Simulation summary

Q: What does r²SCAN give for orthorhombic chromium iron phosphide (CrFeP) in Pnma?
A: The volume is 11 Å³ per atom.
Experimentally, it has a volume of 11.55 Å³/atom (diffraction).

Q: What does r²SCAN give for rhombohedral Zr-Ta-Fe-Al compound Zr₂TaFe₈Al in R3m?
A: The formation energy is -0.2 eV per atom.